Q: What does rVV10 give for C10H18Br2N4S2Sn (space group #2) (-1.2% uniaxial strain along [010])?
A: The uniaxial stress, positive in tension is -0.417 GPa.

Q: What does DFT-HSE06 give for LuAlH4F2 (space group #139)?
A: The formation energy is -1.43 eV per atom.

Task: estimate the DFT-PBEsol result for ordered Si0.5Ge0.5 (space group #187) (+0.75% biaxial strain in the (10-10) plane) (remark: doubtful: the gap is so narrow that the bands may be inverted).
Answer: mean electron effective mass 0.32 electron masses

Q: What does DFT-r2SCAN give for BaScRhO6 (space group #163) (-2% biaxial strain in the (0001) plane)?
A: The lattice constant a is 5.236 Å, the lattice constant c is 11.58 Å, the density is 4.604 g/cm³, the mean distance to the nearest neighbour is 2.002 Å, the shortest distance from Rh to its first shell of neighbours is 1.897 Å and the longest distance from Rh to its first shell of neighbours is 1.897 Å.

Task: estimate the N12 result for HfS3 (space group #11) (+1% uniaxial strain along [010]).
Answer: calculated smallest direct gap 1.262 eV
When HfS3 (monoclinic ZrSe3-type, P21/m) is measured, the smallest direct gap is 2.3 eV (nanostructure, UV-vis-NIR absorption).

Q: What does PET-OMat-S (machine-learned potential) give for In3Ga5As7Sb (space group Pm)?
A: The elastic Debye temperature is 256.0 K.

Q: What does DFT-HSE06 give for InAl3BAs5 (space group Cm)?
A: The calculated smallest direct gap is 1.543 eV and the hole mass (harmonic mean over directions) is 0.230 m_e.

Q: What does OFR2 give for Cr2Ru (space group #227)?
A: The volume is 11.9 Å³ per atom.

Q: What does DFT-HSE06 give for Ni4S (space group #121) (on the lattice of Pd4S)?
A: The net magnetic moment is 0.46 μB per atom.

Q: What does DFT-r2SCAN give for Hf3Mn2Ag (space group #123)?
A: The density of states within about 0.2 eV of the Fermi level is 0.639 states/eV per atom.

Q: What does DFT-r2SCAN give for Tl4SiGeS10 (space group #1)?
A: The formation energy is -0.27 eV per atom.

Task: estimate the DFT-r2SCAN result for defect chalcopyrite MnGa2Se4 (spins parallel).
Answer: calculated band gap 1.39 eV
In the lab, MnGa2Se4 (defective chalcopyrite, I-4) shows a band gap of 2.67 eV (single crystal, 0 K, temperature-dependent optical absorption).

Task: estimate the DFT-r2SCAN result for Ba2LaNbO6 (space group #12) (+3% shear strain between [010] and [100]).
Answer: energy relative to the unstrained cell 1.379 meV/atom and shear stress 0.997 GPa

Task: estimate the DFT-HSE06 result for famatinite-type Cu3SbSe4 (-1% uniaxial strain along [001]).
Answer: calculated band gap 0.00 eV
As measured, unstrained Cu3SbSe4 (I-42m) has a band gap of 0.31 eV (298 K).

Q: What does AM05 give for MgAg2SnS4 (space group #23)?
A: The calculated smallest direct gap is 1.218 eV.

Q: What does r2SCAN+D3(BJ) give for ordered TiCl1.5Br1.5 (space group #38) (+3% biaxial strain in the (010) plane)?
A: The median energy of the optical transitions is 4.318 eV, the energy relative to the unstrained cell is 7.129 meV/atom and the mean in-plane stress, positive in tension is 1.584 GPa.

Task: estimate the DFT-HSE06 result for PdSe (space group #194) (remark: doubtful: it includes the strain energy of another functional's geometry).
Answer: formation energy -0.32 eV per atom

Q: What does DFT-HSE06 give for ordered Mg0.25Hg0.75S (space group #160) (+2.4% biaxial strain in the (0001) plane)?
A: The calculated band gap is 0.88 eV.

Task: estimate the DFT-HSE06 result for Be2SnPbAs4 (space group #82) (at 2 GPa).
Answer: calculated smallest direct gap 0.876 eV

Q: What does DFT-PBEsol give for CsRbK2Cl4 (space group #10) (remark: doubtful)?
A: The hole mass (harmonic mean over directions) is 1.737 m_e.

Task: estimate the SOGGA11 result for LaBiO4 (space group #15).
Answer: mean electron effective mass 0.57 electron masses

Task: estimate the DFT-HSE06 result for MgCd3Zn2Se6 (space group #8) (-1% biaxial strain in the (001) plane).
Answer: calculated smallest direct gap 1.971 eV

Q: What does DFT-HSE06 give for Sr2AgPd3Al4 (space group P-4m2) (remark: doubtful: it includes the strain energy of another functional's geometry)?
A: The formation energy is -0.69 eV per atom.

Q: What does DFT-r2SCAN give for MnSO4 (space group Cmcm)?
A: The mean electron effective mass is 1.65 electron masses.